First-principles data

At the DFT-PBE level, As$_3$GaIn$_2$ (P1) shows an atomic volume of 27.6 Å^3/atom. At the DFT-PBEsol level, CrCuSe$_2$ (R3m) shows an atomic volume of 18.4 Å^3/atom. Experiment gives it a volume of 18.89 Å³/atom (diffraction).